First-principles data

r2SCAN+rVV10 predicts that TlRh2SbO6 (R-3) has a modulus of elasticity in tension of 84 GPa.
Experiment gives Sr2YTaO6 (P21/c) an optical gap of 4.7 eV (at room temperature, from the onset of optical absorption). DD-r2SCANH with spin-orbit coupling predicts that double perovskite strontium yttrium tantalate has a calculated energy band gap of 6.54 eV.
DFT (r2SCAN) gives Na2HgF6 (P-31m, trigonal) a ΔEf of -1.91 eV atom⁻¹.
DFT-PBE gives YCl (yttrium monochloride) (R-3m, rhombohedral) a ρ of 3.31 g/cc, an energy relative to competing phases of 48 meV/atom, a crystal binding energy relative to isolated atoms of 4.35 eV atom⁻¹ and a DOS at EF of 0.83 per eV per atom.
DFT (r2SCAN) gives LaNi2B2C (lanthanum nickel borocarbide) (I4/mmm, tetragonal) a bulk modulus of 174 GPa.
r2SCAN+rVV10 gives CaCu3(OH)6Cl2 (C2, monoclinic) a ΔEf of -1.27 eV atom⁻¹.
r2SCAN with spin-orbit coupling, self-consistent gives Ca3AgRuO6 (R-3c, rhombohedral) a MAE per unit volume K in r2SCAN with self-consistent spin-orbit coupling of 2.64 MJ/m³ and a self-consistent r2SCAN magnetic anisotropy energy per magnetic atom of 2.305 meV.
DFT (r2SCAN) gives Ti5As3 (P63/mcm) a ΔEf of -0.96 eV atom⁻¹.
DFT (r2SCAN) gives Yb2Ni12P7 (P-6, hexagonal) a ρ of 8.29 g/cc, an energy relative to competing phases of -13 meV/atom, a crystal binding energy relative to isolated atoms of 4.76 eV atom⁻¹ and a DOS at EF of 0.76 per eV per atom.
DFT (r2SCAN) predicts that Cu2S (copper(I) sulfide) (C2/c, monoclinic) has a shear modulus of elasticity of 20 GPa and a modulus of elasticity in tension of 54 GPa.
DFT (r2SCAN) predicts that NdRuSi (P4/nmm, tetragonal) (plane: (0 0 1), along: 1 0 0) has a theoretical shear strength of the (001) planes in the a direction of 4.2 GPa and a γ at τ_max of 18 %.
DFT-PBE gives CuScTiS4 (Imma, orthorhombic) a net magnetic moment μ of 0.00 Bohr magnetons per atom.
r2SCAN+rVV10 predicts that Ca4P2Te (R-3m, rhombohedral) has a net magnetic moment μ of 0.00 Bohr magnetons per atom.
PBE0 gives MgMn(HF2)2F2 (P4/mnc, tetragonal) a net magnetic moment μ of 0.00 Bohr magnetons per atom.
r2SCAN+U gives Li2MnFeO4 (C2/c) a largest atom-resolved magnetic moment of 3.96 μB, a saturation magnetization of 0.00 T and an energy gain of the FM state over the most stable alternative spin configuration of -39 meV per magnetic atom.
r2SCAN linear response, mean field gives K2Ca2CuO2(CO3)2 (Ccce, orthorhombic) a Néel temperature in the mean-field approximation (linear response) of 429 K.